| compound | space group | system | theory | result |
|---|---|---|---|---|
| BaZn3(NH2)3ClF4 | P1 | - | r2SCAN | energy of the self-trapped hole level above the valence band maximum 3.16 eV; E_ST(h⁺) 0.98 eV |
| WC-type NbN | P-6m2 | (10-11) surface | PBEsol | surface energy γ 3.11 J m-2 |
| Bi2In3O4F7 | Aem2 | - | HSE06 | calculated energy gap 3.69 eV |
| Sr2CaF6(101) surface | #139 | - | r2SCAN+rVV10 | surface energy γ 0.67 J m-2 |
| PbCdBr4 | #19 | - | a hybrid's calculation of manganese's light (HSE06 ΔSCF on r2SCAN+U's structure, scaled to measurement) | photon energy of Mn(II) emission 2.24 eV |
| SrAl2ThO6 | #123 | - | r2SCAN | ε_∞ (r2SCAN) 4.15 |
| CuAl2PN4 | I-42m | - | HSE06 | bulk modulus calculated with the HSE06 hybrid functional 219 GPa; HSE06 shear modulus G 119 GPa; Young's modulus E from the HSE06 hybrid functional 303 GPa |
| Tm2Ru2Sn | #127 | - | r2SCAN | ΔH_f -0.53 eV/atom |